Simulation summary

[WC] WMo3 (P-1): density of states within about 0.4 eV of the Fermi energy = 0.612 states/eV per atom
[DFT-PBE] wurtzite InN (P63mc): ΔH_f = 0.12 eV atom⁻¹; vs experiment: formation enthalpy -17 kJ/mol
[DFT-HSE06] ordered Hf0.25Zr0.25Ti0.5O2 (No. 6): calculated energy band gap = 4.94 eV
[rVV10] Mo1 Se1 Te1 (No. 186): ΔH_f = -0.37 eV atom⁻¹
[PW91] Hf1 Se4 Sn1 (No. 115): ΔH_f = -0.62 eV atom⁻¹
[GW (G₀W₀@PBEsol)] tetragonal LLTO (LiLaTi2O6): calculated energy band gap = 3.59 eV
[SevenNet-0 (machine-learned potential)] LiBiO3 (lithium bismuthate) (No. 167): polycrystalline shear modulus in the Voigt-Reuss-Hill approximation = 51.38 GPa, Young's modulus (Voigt–Reuss–Hill average) = 131.3 GPa, C11 = 178.2 GPa, C12 = 73.47 GPa, C13 = 66.37 GPa, C33 = 129.6 GPa
[DFT (LDA)] ordered Ta0.5Nb0.5N (No. 156) (remark: doubtful: it includes the strain energy of another functional's geometry): ΔH_f = -1.30 eV atom⁻¹
[PET-MAD-S 1.6 (machine-learned potential)] C1 Ge5 Si10 (No. 1): volume = 19.4 Å³ per atom
[PBE+D3(BJ)] Pt1 Sn2 (No. 139): mass density = 11.13 g/cc, ⟨d_NN⟩ = 2.877 Å, cell length a = 3.255 Å, lattice constant c = 12.18 Å, ⟨d⟩ from the Sn site to its 4 NNs = 2.877 Å
[WC] alpha-zirconium (No. 194): volume = 22.6 Å³ per atom; vs experiment: volume 23.28 Å³/atom (diffraction)
[DFT-PBE] SiO2 (silicon(IV) oxide) (No. 5) (remark: doubtful): hole effective mass (harmonic mean over directions) = 4.707 mₑ
[DFT-HSE06] YCrO3 (yttrium orthochromite) (No. 62), shear strain of +3.6% between the [100] and [001] directions (remark: not the ground state): net magnetic moment μ = 0.60 μB/atom
[PET-OMat-S (machine-learned potential)] Pd1 Pt1 Si2 Ti2 (No. 31), uniaxial strain ∥ [001]: -1.2%: volume = 14.9 Å³ per atom
[SevenNet-l3i5 (machine-learned potential)] orthorhombic nickel monosilicide (No. 62), (001) in-plane biaxial strain of +2.4%, no out-of-plane cell relaxation: strain energy = 16.67 meV/atom, average in-plane normal stress (+ tensile, − compressive) = 8.509 GPa
[DFT-PBEsol] ZrSiO4 (zirconium(IV) silicate) (No. 216): calculated energy band gap = 5.02 eV; vs experiment: ZrSiO4 (amorphous): band gap 6.0 eV
[Tersoff (force field)] zinc-blende Si0.5Ge0.5, shear strain of +5.4% between the [110] and [001] directions: strain energy = 13.42 meV/atom, stress in shear = 3.726 GPa
[RPBE] Ca1 Fe4 Sb12 (No. 204): largest single-site spin moment (m_max) = 0.665 μB
[MACE-MPA-0 (machine-learned potential)] C1 Nb1 V1 (No. 156), (11-20) in-plane biaxial strain of +4.5%: volume = 13.3 Å³ per atom
[DFT-PBE] Cu1 Na2 O6 Si2 (No. 14), using the Na2CuC2O6 cell parameters: largest single-site spin moment (m_max) = 0.569 μB
[HSE06@PBE] GaS (gallium monosulfide), 2D sheet: calculated minimum direct band gap = 3.867 eV
[DFT-PBE] Mn2 Sb1 Te5 V1, 2D sheet, isotropic in-plane strain of +1% (remark: doubtful): WF = 4.89 eV
[DFT-PBE] Fe1 Ni6 Pt1 (No. 123), uniaxial strain ∥ [001]: -1.5%: mean ε_trans = 0.573 %
[DFT-PBE] Sr2AlNbO6 (strontium aluminum niobate) (No. 123) (remark: doubtful): electron band mass = 0.42 mₑ
[DFT-r2SCAN] O7 Sc2 Ti2 (No. 12): volume = 13.2 Å³ per atom
[DFT-r2SCAN] Al1 As2 B3 N2 (No. 156) (remark: doubtful: it includes the strain energy of another functional's geometry): ΔH_f = -0.25 eV atom⁻¹
[PBE+D3(BJ)] Al1 N2 P1 (No. 187) (remark: without LO-TO splitting): highest phonon wavenumber at q = 0 (without LO–TO splitting) = 843 cm^-1
[PET-OMat-S (machine-learned potential)] ordered Sc0.6Al0.4N (No. 166), shear strain of +3% between the [1-100] and [0001] directions: strain energy = 3.637 meV/atom, stress in shear = 3.836 GPa
[SevenNet-0 (machine-learned potential)] Mn2PCl (R-3m) (remark: not the ground state): C44 = 6.99 GPa, Poisson's ratio (Voigt–Reuss–Hill average) = 0.409, longitudinal wave speed c_L in a polycrystal = 4.431 km s⁻¹, transverse wave speed c_T in a polycrystalline solid = 1.739 km s⁻¹, θ_D from the mean sound velocity = 223.7 K
[revPBE] Nb (Im-3m): volume = 18.3 Å³ per atom; vs experiment: volume 17.98 Å³/atom (diffraction)
[DFT (LDA)] Mg4 Se1 Sn1 Te4 (No. 160): ΔH_f = -0.73 eV atom⁻¹
[DFT-PBEsol] PtZnAl4 (I422), +0.8% uniaxial strain along [001]: density of states within about 0.2 eV of the Fermi energy = 0.350 states/eV per atom